First-principles data

monoclinic LaHTeS (space group Pm, no. 6); MS1 (remark: doubtful); electron effective mass m*: 2.16 mₑ
HfZrAuCu (space group Cmm2); SevenNet-0 (machine-learned potential); maximum zone-centre vibrational frequency of the computational cell: 168.3 cm-1
orthorhombic Ni2In3 (space group Immm, no. 71); DFT (PBEsol); volume per atom: 17.7 Å³ per atom [measured: Ni2In3 (P-3m1): volume = 17.65 Å³/atom (diffraction)]
ferroelectric orthorhombic hafnium oxide, (001) in-plane biaxial strain of -3%, no out-of-plane cell relaxation; r2SCAN0; calculated lowest direct bandgap: 7.347 eV [measured: unstrained HfO2 (phase not stated): smallest direct gap = 5.9 eV]
trigonal ordered GaP0.75As0.25 (space group P3m1, no. 156), biaxial ε∥ = -1%, (11-20) plane; DFT (r2SCAN); out-of-plane strain ε⊥ for the (11-20) orientation: 0.548 %
Si3Ge7 (space group R3m), +2% biaxial strain in the (0001) plane; GAM; volume per atom: 24.0 Å³ per atom
BaMgAu (space group P4/nmm); DFT (PBEsol); product of resistivity and electron mean free path in the ab plane: 12.29 10⁻¹⁶ Ω m²; out-of-plane (c-axis) ρλ product: 25.59 10⁻¹⁶ Ω m²; isotropic Poisson ratio (VRH): 0.318; vL (polycrystal): 2.392 km s⁻¹; shear sound speed (polycrystalline): 1.235 km s⁻¹; θD^el: 134.3 K
Mg2HgO3 (space group P42/mmc); DFT (PBEsol) (remark: without LO-TO splitting); highest-frequency Γ mode without LO–TO splitting: 642 cm-1
rhombohedral Zn3BeS2Se2 (space group R3m, no. 160); hybrid DFT (HSE06); calculated band-gap energy: 2.99 eV
CaLa2SnN (space group P4/mmm); vdW-DF; volume per atom: 26.9 Å³ per atom
trigonal Zn3Cd3SeTe5 (space group P3m1, no. 156), +3% [0001] uniaxial strain, lateral dimensions fixed; DFT (r2SCAN); strain energy per atom: 7.518 meV atom⁻¹; uniaxial stress (+ tensile, − compressive): 2.545 GPa
tetragonal InAg3Zr4 (space group P4/mmm, no. 123); DFT (PBEsol) (remark: without LO-TO splitting); highest-frequency Γ mode without LO–TO splitting: 212 cm-1